## MgRuPBi (R3m)
DFT (r2SCAN) results
remark: doubtful: it includes the strain energy of another functional's geometry
ΔH_f: -0.04 eV atom⁻¹

## MoZrS4, sheet
DFT (PBEsol) results
work function φ: 5.92 eV

## CuInGeSe4 (I-4), -2% equibiaxial strain in (001)
SevenNet-0+D3(BJ) (machine-learned potential) results
E_strain: 1.968 meV/atom
average in-plane stress (σ_xx + σ_yy)/2 (tensile > 0): -0.647 GPa

## CoPt3GeSi3 (Pm), -2% biaxial strain in the (010) plane
vdW-DF-cx results
V/N: 14.4 A^3/atom

## Pb3Hg3STe5 (Pmmm), at the lattice parameters of Pb3Sn3STe5
WC results
remark: doubtful
density of states within about 0.4 eV of the Fermi energy: 0.319 states/eV per atom

## Be2MnV2O6 (Pnnm)
PBE+U results
net magnetic moment μ: 0.82 μB/atom

## BaVO2S (Pmm2)
DFT (PBEsol) results
V/N: 16.9 A^3/atom

## ordered Hg0.5Zn0.5S (P3m1), -0.8% [0001] uniaxial strain
PET-MAD-S 1.6 (machine-learned potential) results
V/N: 22.6 A^3/atom

## bismuth titanate (C2/m), at a pressure of 8 GPa
optB88-vdW results
hole effective mass (harmonic mean over directions): 1.584 m_e

## rock salt silver bromide
DFT (r2SCAN) results
V/N: 24.2 A^3/atom
experiment: volume = 24.07 Å³/atom (diffraction)

## ordered Ga0.5Al0.5P (R3m)
GFN1-xTB (tight binding) results
B_0: 69 GPa

## ordered SnS0.375Se0.375Te0.25 (Pm), at the lattice parameters of Ge8S3Se3Te2
DFT-LDA results
density of states within about 0.4 eV of the Fermi energy: 0.113 states/eV per atom

## ordered W0.5Mo0.5Si2 (I41/amd)
DFT (r2SCAN) results
a: 4.539 Å
cell parameter along the c axis: 15.62 Å
mass density: 8.092 g/cm³
average nearest-neighbor distance: 2.585 Å

## PtV2P2Br2 (C2/m)
DFT (PBE) results
shortest V–neighbor distance in the first coordination shell: 2.303 Å
longest V bond length in the first coordination shell: 2.374 Å

## Y5VCu5 (Cmcm)
DFT (PBE) results
V/N: 21.3 A^3/atom

## 1T-TaSe2 (P-3m1), -1.5% biaxial strain in the (0001) plane
PBE+D3(BJ) results
ε_⊥ (normal to the (0001) plane): 0.873 %

## Ir2Ni6TaSi3 (Pm)
DFT (r2SCAN) results
ΔH_f: -0.45 eV atom⁻¹

## NiCoB2 (Pmn21)
PET-OMat-S (machine-learned potential) results
wavenumber of the lowest-lying optical phonon at the Brillouin zone centre (negative if imaginary): 186.4 cm^-1

## GeSc2Se4, 2D form, strained -1.5% along both in-plane axes
rev-vdW-DF2 results
remark: doubtful
valence band maximum below the vacuum level: 5.35 eV

## HfPtSi (F-43m), under biaxial strain of +2% in the (110) plane, other dimensions fixed
PET-MAD-S 1.6 (machine-learned potential) results
E_strain: 17.46 meV/atom
average in-plane stress (σ_xx + σ_yy)/2 (tensile > 0): 7.143 GPa

## ordered In0.5Ga0.5P0.75As0.25 (R3m)
PET-OMat-S (machine-learned potential) results
V/N: 24.4 A^3/atom

## ScIn2GaO6 (R3)
SevenNet-l3i5+D3(BJ) (machine-learned potential) results
ΔH_f: -2.18 eV atom⁻¹

## rutile MgF2 (P42/mnm), +1.6% biaxial strain in the (001) plane, other dimensions held
HSE06@PBE results
calculated E_g^dir: 8.928 eV
experiment: unstrained MgF2 (P42/mnm): optical gap = 11.8 eV (single crystal, approximate one-photon absorption edge)

## KMgBi (P4/nmm)
PW91 results
Voigt–Reuss–Hill shear modulus: 12.99 GPa
modulus of elasticity (Hill average): 32.24 GPa
c11: 48.63 GPa
c12: 6.64 GPa
c13: 11.41 GPa

## SnSi2CGe2 (Imm2), -1.2% equibiaxial strain in (010)
DFT (PBE) results
V/N: 19.2 A^3/atom

## trichromium silicide (Fm-3m)
DFT (PBEsol) results
remark: doubtful
density of states within about 0.2 eV of the Fermi energy: 0.843 states/eV per atom
spin polarization near E_F: -2.25 %

## Hf2TiNbN4 (Cmmm), -0.5% equibiaxial strain in (001)
SevenNet-0 (machine-learned potential) results
V/N: 11.1 A^3/atom

## Sn2Re2S7Se (P3m1), -1% biaxial strain in the (0001) plane
PBE+D3(BJ) results
calculated bandgap: 0.00 eV

## trisodium phosphate (I-42m), at the lattice parameters of Na3VO4
DFT (PBE) results
wavenumber of the lowest-lying optical phonon at the Brillouin zone centre (negative if imaginary): 139.7 cm^-1

## RuGe (Pm-3m), at the lattice parameters of RuSi
HSE03 results
calculated bandgap: 0.00 eV
experiment: unstrained RuGe (B20 cubic, P213): band gap = 0.15 eV (ceramic, electrical resistivity)

## Sr3IrCrO6 (R-3c)
PBE+U results
ΔH_f: -2.50 eV atom⁻¹

## Cu2In2HfSnO8 (Imm2)
DFT (PBEsol) results
ΔH_f: -1.60 eV atom⁻¹